Calculated properties

According to r2SCAN, the (11-20) surface of Mg4PtSi2 (space group R-3m) (4.4 Å film) has a calculated E<sub>gap</sub> of 0.00 eV.
According to r2SCAN, Ta<sub>3</sub>Ni<sub>4</sub> (100) (space group I4/mmm, tetragonal) (slab thickness = 6.3 Å) has a calculated E<sub>gap</sub> of 0.00 eV.
At the LDA level, Co<sub>3</sub>Ga<sub>4</sub> (space group R-3m, rhombohedral) shows a calculated E<sub>gap</sub> of 0.00 eV.
According to optPBE-vdW, BaCu<sub>2</sub>Al (10-10) (space group P6<sub>3</sub>/mmc, hexagonal) (slab thickness = 7.4 Å) has a calculated E<sub>gap</sub> of 0.00 eV.
At the PBEsol level, Sc<sub>4</sub>TiN<sub>4</sub> (space group I4/m, tetragonal) shows a calculated E<sub>gap</sub> of 0.00 eV.
At the HSE06 level, the (110) surface of Rb2PdF3Cl (space group Amm2) (3.5 Å film) shows a calculated E<sub>gap</sub> of 4.30 eV.
According to HSE06, TiMo3Ga2C2 (space group P3m1) has a calculated E<sub>gap</sub> of 0.00 eV.
At the SOGGA level, Ta3Mo5 (space group Im-3m) shows a calculated E<sub>gap</sub> of 0.00 eV.
At the HSE06 level, Hf<sub>4</sub>ZnInC<sub>2</sub> (11-20) (space group P-6m2, hexagonal) (slab thickness = 6.5 Å) shows a calculated E<sub>gap</sub> of 0.00 eV.
At the HSE12 level, V<sub>4</sub>AgGaC<sub>2</sub> (11-20) (space group P-6m2, hexagonal) (slab thickness = 5.8 Å) (remark: doubtful) shows a calculated E<sub>gap</sub> of 0.26 eV.
According to HISS+SOC, a (010) film of ScAlO3 (about 8 Å thick (on the ordered crystal's own axes), with Ga for the outermost Sc) has a calculated E<sub>gap</sub> of 5.36 eV.
At the HSE12 level, Ni<sub>3</sub>SnSe<sub>4</sub> (space group Amm2, orthorhombic) shows a calculated E<sub>gap</sub> of 0.00 eV.
According to r2SCAN, the (110) surface of Pt2Pd3Cu (space group P4/mmm) (3.9 Å film) has a calculated E<sub>gap</sub> of 0.00 eV.
According to HSE06, a thin (110)-oriented layer of Nb<sub>8</sub>Mo (ca. 14 Å thick, outermost niobium exchanged for titanium) has a calculated E<sub>gap</sub> of 0.00 eV.
According to r2SCAN, La<sub>4</sub>Cu<sub>8</sub>Ge<sub>2</sub>Sb<sub>5</sub>P (space group I-42m, tetragonal) has a calculated E<sub>gap</sub> of 0.00 eV.
According to vdW-DF3-opt1, MoIr<sub>3</sub>Al<sub>2</sub> (space group P4/mmm, tetragonal) has a calculated E<sub>gap</sub> of 0.00 eV.
At the HSE06+D3 level, diphosphorus triselenide (P<sub>2</sub>Se<sub>3</sub>) (space group C2/m, monoclinic) shows a calculated E<sub>gap</sub> of 0.92 eV.
At the HSE06 level, the (10-11) surface of PdTl2F6 (space group P-3m1) (10.4 Å film) shows a calculated E<sub>gap</sub> of 3.70 eV.
According to r2SCAN, MnAlSi (space group I4mm, tetragonal) has a calculated E<sub>gap</sub> of 0.87 eV.
According to r2SCAN-L, Ca<sub>4</sub>Fe<sub>4</sub>P<sub>4</sub>CN<sub>3</sub> (space group I4mm, tetragonal) has a calculated E<sub>gap</sub> of 0.00 eV.
At the PBEsol level, Ti<sub>5</sub>VRh<sub>6</sub> (001) (space group Immm, orthorhombic) (slab thickness = 12.1 Å) shows a calculated E<sub>gap</sub> of 0.00 eV.
According to HSE12s, the (11-20) surface of LaYAsSb (space group R3m) (8.6 Å film) has a calculated E<sub>gap</sub> of 0.20 eV.
At the HSE06 level, CaCuBi (010) (space group Pnma, orthorhombic) (slab thickness = 6.9 Å) shows a calculated E<sub>gap</sub> of 0.42 eV.
At the LDA level, Ta<sub>7</sub>Nb (space group I4/mmm, tetragonal) shows a calculated E<sub>gap</sub> of 0.00 eV.
According to r2SCAN, LaRhSn<sub>3</sub> (100) (space group I4mm, tetragonal) (slab thickness = 7.1 Å) has a calculated E<sub>gap</sub> of 0.00 eV.
According to HSE06, a thin (100)-oriented layer of CaAuGa (thickness ≈ 8 Å, indices referred to the ordered cell, Ba substituted for the outermost Ca) has a calculated E<sub>gap</sub> of 0.00 eV.
At the HSE06 level, the (100) surface of Cd4SnS5 (space group I4/mmm) (7.7 Å film) shows a calculated E<sub>gap</sub> of 1.13 eV.
At the OFR2 level, barium chromate (BaCrO<sub>4</sub>) (space group I4<sub>1</sub>/a, tetragonal) shows a calculated E<sub>gap</sub> of 2.46 eV. When BaCrO4 (Pnma) is measured, the band gap is 2.63 eV (powder, UV-visible diffuse reflectance).
According to HSE06, AuCu2Mg (space group F222) has a calculated E<sub>gap</sub> of 0.00 eV.
At the HSE06 level, Ag<sub>8</sub>Cu (0001) (space group P-31m, trigonal) (slab thickness = 6.9 Å) shows a calculated E<sub>gap</sub> of 0.00 eV.
According to optB88-vdW, Ba<sub>2</sub>Sr<sub>2</sub>PBr<sub>5</sub> (space group Immm, orthorhombic) has a calculated E<sub>gap</sub> of 2.07 eV.
At the PBEsol level, hexagonal Ti₂PtAgAl₂(112̄0) surface (space group No. 187) (6.6 Å film) shows a calculated E<sub>gap</sub> of 0.00 eV.